r²SCAN+rVV10 run on Pd2CuZn (space group No. 139) finished: K_0 = 178 GPa
PBE run on Heusler YAu2In (space group Fm-3m) finished: K_0 = 90 GPa
PBE run on D022 titanium trialuminide (space group No. 139) finished: K_0 = 106 GPa; vs expt.: bulk modulus 97 GPa (ultrasonic pulse echo)
PBE run on HfNbRu2 (space group Fm-3m) finished: K_0 = 214 GPa
r²SCAN run on GdGaH (space group No. 63) finished: K_0 = 76 GPa
r²SCAN run on CaLuIr4B4 (space group No. 22) finished: K_0 = 200 GPa
r²SCAN run on Tc3N2 (space group P3m1) finished: K_0 = 340 GPa
r²SCAN run on ilmenite LN finished: K_0 = 90 GPa; vs expt.: LiNbO3 (trigonal, R3c): bulk modulus 117.38 GPa (single crystal, 298 K, Hill average of single-crystal constants, adiabatic, ultrasonic pulse)